Simulation summary

Crystal & Symmetry & System & Functional & Volume [Å³ per atom] & measured \\
\hline
CoGaGe & P4/nmm & (001) in-plane biaxial strain of +1.2% & DFT (PBEsol) & 14 & - \\
COS & R3m & - & DFT-LDA & 18 & - \\
Mg2PbHg4S7 & R3m & - & r2SCAN meta-GGA & 26 & - \\
GaBN2 & C2/m & - & rev-vdW-DF2 & 11 & - \\
NiCuAl2 & Imm2 & - & MS-PBEl & 13 & - \\
PbHg$_{2}$SeTe$_{2}$ & I4/mmm & - & r2SCAN meta-GGA & 29 & - \\
TiRhPtCu & Pmmm & under 6 GPa pressure & HSE06 hybrid DFT & 13 & - \\
Cu$_{2}$GeSb$_{2}$ & I-42d & - & r2SCAN meta-GGA & 23 & - \\
CaC2 & I4/mmm & at 4 GPa & PET-OMAD-S (machine-learned potential) & 14 & CaC2 (P-1) at ambient pressure: volume 16.32 Å³/atom (diffraction) \\
In$_{3}$P$_{2}$Sb & I4/mmm & under 3 GPa pressure & r2SCAN+SOC & 22 & - \\
Pb$_{3}$CdSe$_{4}$ & P4/mmm & (100) in-plane biaxial strain of -2% & r2SCAN meta-GGA & 27 & - \\
C$_{17}$H$_{13}$F$_{3}$O$_{5}$S & P-1 & under 1 GPa pressure & rVV10 & 9 & C17H13F3O5S (P-1) at ambient pressure: volume 10.85 Å³/atom (273 K, diffraction) \\
TiSnPtSe$_{6}$ & P3m1 & - & r2SCAN+D3(BJ) & 23 & - \\
RuZr$_{5}$N$_{5}$ & C2/m & uniaxial strain ε = +1.5% along [100] & DFT (PBEsol) & 13 & - \\
MgScNO & Pbcm & under 6 GPa pressure & DFT (PBEsol) & 12 & - \\
Ca$_{3}$CuN$_{2}$O & P4/mmm & uniaxial strain ε = +2% along [001] & r2SCAN+D3(BJ) & 15 & - \\
Pb$_{2}$ZnReO$_{6}$ & I4/m & - & DFT (PBEsol) & 12 & - \\
h-TiAl$_{2}$ & - & under 3 GPa pressure & DFT (PBEsol) & 15 & TiAl2 (Cmmm) at ambient pressure: volume 16.09 Å³/atom (diffraction) \\
VSn$_{3}$Se$_{8}$ & P-3m1 & - & DFT-LDA & 23 & - \\
HgCd3Se2Te2 & R3m & -1% biaxial strain in the (10-10) plane & HSE06 hybrid DFT & 32 & - \\
Ga$_{4}$PBi$_{3}$ & P-43m & - & r2SCAN meta-GGA & 29 & - \\
HgCd$_{2}$SnS$_{4}$ & Cmmm & - & DFT (PBEsol) & 21 & - \\
CuFeNi$_{4}$ & Pmmm & - & DFT (PBEsol) & 11 & - \\
NaSrSb & P6$_{3}$/mmc & - & MACE-MPA-0 (machine-learned potential) & 31 & - \\